CoNi3Pt3 [No. 44] by PBEsol => net magnetization 0.71 μB/atom
AsInMnSe [No. 160] by TASK (remark: not the ground state) => net magnetization 1.25 μB/atom
RbCrS2O8 [P-3] by r2SCAN => net magnetization 0.25 μB/atom [measured: saturation moment per atom = 0.25 μB (powder, 1.8 K, magnetisation against field)]
CoGeMnRh [No. 216], -1% uniaxial strain along [111] by v2-sregTM => net magnetization 1.25 μB/atom [measured: CoGeMnRh (LiMgPdSn-type (Y-type) cubic Heusler, F-43m): saturation moment per atom = 1.225 μB (5 K, vibrating sample magnetometry up to 50 kOe)]